Simulation summary

compound  symmetry  case  theory  remark  result  experimental value
Cu₃AsSe₂S₂  No. 35  -  r2SCAN meta-GGA  -  heat of formation -0.05 eV per atom  -
intermetallic MgLiSn  No. 216  -  MS2  -  density of states N(E) averaged over approximately E_F ± 0.2 eV 0.419 states/eV per atom; average Fermi velocity 8.507 10⁵ m/s  -
TaPtS₂Se₂  No. 12  -  DFT-LDA  -  density of states N(E) averaged over approximately E_F ± 0.2 eV 0.532 states/eV per atom  -
VTiC2  R-3m  -  LAK  -  density of states N(E) averaged over approximately E_F ± 0.2 eV 0.419 states/eV per atom; average Fermi velocity 4.221 10⁵ m/s  -
KFe₂BiAs (potassium iron bismuth arsenide)  No. 107  ε_biax = +1.5% in the (100) plane  WC  -  density of states N(E) averaged over approximately E_F ± 0.2 eV 0.460 states/eV per atom; spin polarization near the Fermi level 9.02 %; maximum site-projected spin moment 2.113 μ_B; average in-plane stress (tensile positive) -0.028 GPa  -
Ga4TeSe2S  P3m1  -4.5% biaxial strain in the (0001) plane, other dimensions held  PET-MAD-S 1.6+D3(BJ) (machine-learned potential)  -  lowest zone-center optical phonon frequency (negative if imaginary) 24.32 1/cm  -
SnSi5Ge6  C2  +2% uniaxial strain along [010]  AM05  -  V/N 22.8 Å3/atom  -
FeCl₃ (iron chloride)  No. 221  -  DFT (PBEsol)  -  cell length a 4.684 angstrom; density 2.620 g/cm3; mean NN distance 2.342 angstrom; shortest bond length from Cl to its first coordination sphere 2.342 angstrom; largest Cl–ligand distance in the first coordination shell 2.342 angstrom  FeCl3 (R-3): density = 2.898 g/cm³ (298 K)
Cd₃S₂Se  No. 156  -  r2SCAN meta-GGA  -  effective mass of electrons 0.13 m_0  -
Sn₂AsPCl₂  -  free-standing 2D crystal  r2SCAN+SOC  -  heat of formation -0.45 eV per atom  -
intermetallic W₃Nb₅  No. 35  -  PET-OMat-S (machine-learned potential)  -  B_0 207 GPa  -
ordered Ga₀.₅Al₀.₅N  No. 8  ε_biax = -1% in the (100) plane  DFT (PBEsol)  -  computed band gap E_g 3.00 eV  -
SrTiO₃ (strontium titanium oxide)  No. 38  +2% biaxial (010) strain at constant perpendicular cell length  HSEsol  -  computed minimum direct band gap 4.162 eV  unstrained SrTiO3 (Pm-3m): smallest direct gap = 3.74 eV (photoelectrolysis quantum efficiency)
LiC  Immm  -  MACE-MPA-0 (machine-learned potential)  without LO-TO splitting  highest optical phonon frequency at Γ 1764 1/cm  highest zone-centre phonon = 1872 cm⁻¹ (powder, Raman at room temperature)
ordered ZnTe₀.₅Se₀.₅  No. 115  -  WC  -  computed minimum direct band gap 0.721 eV  ZnTe0.5Se0.5 (alloy, F-43m): band gap = 2.3 eV
cubic perovskite KPbBr3  Pm-3m  -  r2SCAN meta-GGA  -  effective mass of electrons 0.22 m_0  -